How well do first-principles methods describe C6H8N10O11 (P-1)?

Volume
- calculated, r2SCAN+rVV10: 9.74 Å³/atom
- expt.: 10.20 Å³/atom (296 K, diffraction)